Ti2W2Si3Ge in Pmm2, no. 25, (010)-plane biaxial strain: +1% by revPBE → cell volume per atom 15 Å³ per atom
CoFe in Cmmm by DFT-PBEsol → cell volume per atom 11 Å³ per atom; vs observed: CoFe (Pm-3m): volume = 11.66 Å³/atom (diffraction)
CSiO4 in C2 by PBE+U → cell volume per atom 11 Å³ per atom
MnCrAs2 in Pnnm, no. 58 by DFT-PBEsol → cell volume per atom 15 Å³ per atom
bcc tungsten, (110)-plane biaxial strain: -0.5% by DFT-PBEsol → cell volume per atom 16 Å³ per atom; vs observed: unstrained W (Im-3m): volume = 15.85 Å³/atom (diffraction)
CuTi in P-6m2, no. 187 by DFT (LDA) → cell volume per atom 13 Å³ per atom; vs observed: CuTi (P4/mmm): volume = 14.08 Å³/atom (diffraction)
BAs in P63/mmc, +1.5% uniaxial strain along [11-20] by DFT (LDA) → cell volume per atom 18 Å³ per atom; vs observed: unstrained BAs (F-43m): volume = 13.63 Å³/atom (diffraction)
TiSi6C7 in R3m, no. 160, uniaxially strained by +0.75% along [0001] by DFT-PBEsol → cell volume per atom 11 Å³ per atom
VK2O3F in Pnma, no. 62 by PBE+U → cell volume per atom 19 Å³ per atom
Ge5SiC2 in R3m, no. 160 by AM05 → cell volume per atom 17 Å³ per atom
Zn2Hg3CdS6 in P3m1, no. 156 by SevenNet-l3i5 (machine-learned potential) → cell volume per atom 25 Å³ per atom
Hf3ZrO8 in Pmm2, +1.6% biaxial strain in the (100) plane by DFT-PBEsol → cell volume per atom 11 Å³ per atom